* BiTiSr2Se6 (R-3, rhombohedral): hybrid DFT (HSE06) calculated electronic band gap 0.00 eV
* CTe2 (Pbcn, orthorhombic), under 1 GPa pressure: PBEsol0 calculated electronic band gap 1.58 eV
* Ni4GeS4Se (R3m): DFT-LDA calculated electronic band gap 0.00 eV
* FeSi2 (Fm-3m), +1.5% biaxial strain in the (111) plane, other dimensions held: DFT (PBEsol) calculated electronic band gap 0.00 eV [lab value: unstrained FeSi2 (beta (orthorhombic), Cmce): band gap 0.81 eV (single crystal, 4 K, optical transmission)]